{"formula": "HfAgF6", "sg": "Fm-3m", "xc": "rSCAN", "remark": "doubtful: it includes the strain energy of another functional's geometry", "formation energy [eV per atom]": -3.0}
{"formula": "3R-TaS2", "case": "+1% biaxial strain in the (0001) plane", "xc": "DFT (LDA)", "density of states within about 0.2 eV of the Fermi level [states/eV per atom]": 0.785, "mean Fermi velocity [10⁵ m/s]": 2.755, "energy relative to the unstrained cell [meV/atom]": 2.786, "mean in-plane stress, positive in tension [GPa]": 2.684}
{"formula": "TaCu6Al5", "sg": "Cmmm", "case": "+0.8% biaxial strain in the (001) plane", "xc": "hybrid DFT (HSE06)", "density of states within about 0.4 eV of the Fermi level [states/eV per atom]": 0.304, "energy relative to the unstrained cell [meV/atom]": 0.743, "mean in-plane stress, positive in tension [GPa]": 0.913}
{"formula": "VW7", "sg": "P4/mmm", "xc": "DFT (PBEsol)", "lowest optical phonon at the zone centre (negative if imaginary) [cm⁻¹]": 130.6}
{"formula": "Pd8Zn2P", "sg": "C2/m", "xc": "DFT (r2SCAN)", "volume [Å³ per atom]": 15}
{"formula": "ordered HfSSe0.5Te0.5", "sg": "Cm", "case": "Cm order with 50% unlike pairs", "xc": "rVV10", "remark": "doubtful: a label or description may not fit the structure that was computed", "energy relative to the Pm order with 60% unlike pairs [meV/atom]": -7.928}
{"formula": "YRh2GaGe", "sg": "P4/nmm", "xc": "DFT (PBEsol)", "remark": "without LO-TO splitting", "highest zone-center phonon [cm⁻¹]": 286}
{"formula": "Co2AuCu2In", "sg": "P3m1", "xc": "DFT (r2SCAN)", "density of states within about 0.2 eV of the Fermi level [states/eV per atom]": 0.784, "spin polarisation near the Fermi level [%]": -60.71, "largest spin moment on one atom [μB]": 1.567}
{"formula": "C2H2Cl4", "sg": "P2_1/c", "xc": "rVV10", "volume [Å³ per atom]": 17, "experiment": "volume = 18.25 Å³/atom (150 K, diffraction)"}
{"formula": "MnTiSb2", "sg": "P-3m1", "xc": "hybrid DFT (HSE06)", "lowest optical phonon at the zone centre (negative if imaginary) [cm⁻¹]": 125.3}
{"formula": "Ba2Au2Zn", "sg": "C2/m", "case": "+1.6% biaxial strain in the (001) plane", "xc": "r²SCAN+SOC", "density of states within about 0.2 eV of the Fermi level [states/eV per atom]": 0.668}
{"formula": "rhombohedral AgBiSe2", "sg": "R-3m", "xc": "WC", "median energy of the optical transitions [eV]": 2.208}
{"formula": "La3SnN2", "sg": "I4/mmm", "case": "at 2 GPa", "xc": "DFT (r2SCAN)", "lattice constant a [Å]": 4.860, "lattice constant c [Å]": 12.22, "density [g/cm³]": 6.482, "mean distance to the nearest neighbour [Å]": 2.607, "shortest distance from Sn to its first shell of neighbours [Å]": 3.437, "longest distance from Sn to its first shell of neighbours [Å]": 4.186}
{"formula": "CoAgAl6", "sg": "R-3", "xc": "HISS+SOC", "density of states within about 0.2 eV of the Fermi level [states/eV per atom]": 0.312}
{"formula": "Hf4Ru3Zn", "sg": "P4/mmm", "case": "at 2 GPa", "xc": "r²SCAN+SOC", "density of states within about 0.2 eV of the Fermi level [states/eV per atom]": 0.204}
{"formula": "HfCr4Ga3", "sg": "P4/mmm", "xc": "DFT (PBEsol)", "density [g/cm³]": 8.712, "mean distance to the nearest neighbour [Å]": 2.614, "lattice constant a [Å]": 3.081, "lattice constant c [Å]": 11.96, "mean distance from the Ga site to its first shell of neighbours [Å]": 2.758}
{"formula": "WGe2", "sg": "I4/mmm", "case": "+2.4% biaxial strain in the (001) plane", "xc": "MS0", "volume [Å³ per atom]": 15}
{"formula": "beta-HgS", "sg": "F-43m", "xc": "DFT (LDA)", "reflectance at 589 nm [%]": 30.07, "refractive index at 589 nm": 3.152, "extinction coefficient at 589 nm": 0.890, "refractive index at 193 nm": 2.146, "extinction coefficient at 193 nm": 1.314, "experiment": "refractive index = 3.37 (at 589 nm, 4-coordinate polymorph)"}
{"formula": "Zn3CuS4", "sg": "P-43m", "case": "+2% uniaxial strain along [111]", "xc": "hybrid DFT (HSE06)", "computed band gap [eV]": 0.0}
{"formula": "Fe3Ni5", "sg": "P4/mmm", "case": "at 9 GPa", "xc": "EAM (force field)", "volume [Å³ per atom]": 10}
{"formula": "TaWN2", "sg": "P-6m2", "xc": "DFT (LDA)", "computed band gap [eV]": 0.0}
{"formula": "CaZn3In", "sg": "I4mm", "case": "-2% biaxial strain in the (100) plane", "xc": "MACE-MPA-0 (machine-learned potential)", "energy relative to the unstrained cell [meV/atom]": 4.219, "mean in-plane stress, positive in tension [GPa]": -1.587}
{"formula": "SrVO3", "sg": "P2_1/m", "xc": "DFT (r2SCAN)", "shear modulus (Hill average) [GPa]": 41.82, "Young's modulus (Hill average) [GPa]": 107.8, "largest spin moment on one atom [μB]": 0.808, "Poisson's ratio (Hill average)": 0.289, "longitudinal speed of sound in a polycrystal [km/s]": 5.868, "transverse speed of sound in a polycrystal [km/s]": 3.195, "experiment": "SrVO3 (Pm-3m): shear modulus = 90 GPa, Young's modulus = 224 GPa"}
{"formula": "YHCl2", "sg": "P6_3/mmc", "case": "-0.5% uniaxial strain along [1-100]", "xc": "HSE06+D3(BJ)", "computed band gap [eV]": 5.3}
{"formula": "ordered In0.2Ga0.8As0.2P0.2Sb0.6", "sg": "P1", "xc": "SOGGA11-X", "computed band gap [eV]": 2.2}
{"formula": "lithium niobate-type MgTiO3", "case": "+1% biaxial strain in the (0001) plane", "xc": "DFT (r2SCAN)", "remark": "doubtful", "electron effective mass [electron masses]": 1.96}
{"formula": "LiNbO3-type ZnGeO3", "sg": "R3c", "xc": "DFT (r2SCAN)", "computed smallest direct gap [eV]": 2.375}
{"formula": "wolframite-type ScNbO4", "sg": "P2/c", "xc": "DFT (PBEsol)", "shear modulus (Hill average) [GPa]": 65.39, "Young's modulus (Hill average) [GPa]": 174.4, "Poisson's ratio (Hill average)": 0.333, "longitudinal speed of sound in a polycrystal [km/s]": 7.348, "transverse speed of sound in a polycrystal [km/s]": 3.674}
{"formula": "BaYFeNiO5", "sg": "P4mm", "xc": "PET-OMat-S (machine-learned potential)", "volume [Å³ per atom]": 13}
{"formula": "YLuH2O2S2", "sg": "Pm", "xc": "HSE06+BSE", "remark": "doubtful", "binding energy of the lowest direct exciton [eV]": 0.535, "refractive index at 589 nm with excitons": 2.325}
{"formula": "Rh5Al3", "sg": "Cmmm", "case": "+1% biaxial strain in the (001) plane", "xc": "DFT (r2SCAN)", "longest distance from Al to its first shell of neighbours [Å]": 3.240, "strain normal to the (001) plane [%]": -0.909}
{"formula": "TlFeSe2", "sg": "C2/m", "case": "-3% uniaxial strain along [010]", "xc": "hybrid DFT (HSE06)", "remark": "not the ground state; doubtful", "computed band gap [eV]": 0.0, "experiment": "unstrained TlFeSe2 (C2/m): band gap = 0.68 eV (electrical conductivity vs temperature)"}